We ran optB86b-vdW on Ba2CaAs2 (space group Cmc21) and found that its computed E_g is 0.85 eV.

When KLaTe₂ (space group R3̄m) (uniaxial strain ε = +2% along [11̄00]) is calculated with HSE06@PBE, the computed E_g is 2.26 eV.

When Zn8Se7Te (space group R3m) (-1.5% uniaxial strain along [0001]) is calculated with PBEsol, the computed E_g is 0.47 eV.

We ran LAK on ordered PbS₀.₈₇₅Se₀.₁₂₅ (space group P2/m) and found that its computed E_g is 1.04 eV.

When beta1-NiZn ((001)-plane biaxial strain: +2%) is calculated with r2SCAN, the computed E_g is 0.00 eV.

Experiment gives unstrained BeO (wurtzite, P63mc) a band gap of 10.59 eV. We ran HSE06@PBE on wurtzite beryllia (space group P6₃mc) (uniaxial strain ε = -1.6% along [0001]) and found that its computed E_g is 9.55 eV.

When a sheet of W2SSe3 is calculated with GFN1-xTB (tight binding), the computed E_g is 2.08 eV.

We ran HSE06@PBE on SnGeSiN₄ (space group Pm) (uniaxial strain ε = +1% along [100]) and found that its computed E_g is 2.99 eV.

We ran HSE06 on CdHgSn2S4 (space group P3m1) and found that its computed E_g is 0.00 eV.

We ran HSE06@PBE on GeSi2N4 (space group R3m) and found that its computed E_g is 3.72 eV.

When ordered Ta₀.₅Nb₀.₅P (space group Cm) (external pressure of 12 GPa) is calculated with revPBE, the computed E_g is 0.00 eV.

We ran PBE0@PBE on GaAl₂PAs₂ (space group Cm) and found that its computed E_g is 2.71 eV.

We ran PBE on Cu5Zn (space group P-3m1) (+1.2% biaxial strain in the (11-20) plane) and found that its computed E_g is 0.00 eV.

We ran LDA on ordered SnS₁.₅Te₀.₂₅Se₀.₂₅ (space group Pm) and found that its computed E_g is 0.00 eV.

As measured, W0.5Mo0.5SSe (alloy, P63/mmc) has an optical gap of 1.74 eV (nanostructure, UV-Vis absorbance). When ordered W₀.₅Mo₀.₅SSe (space group P3m1) is calculated with vdW-DF-C09, the computed E_g is 0.63 eV.

Measurements on In0.5Ga0.5N (alloy, wurtzite, P63mc) find a band gap of 1.75 eV (film, 295 K, optical absorption). We ran HSE06@PBE on ordered In₀.₅Ga₀.₅N (space group P3m1) and found that its computed E_g is 1.47 eV.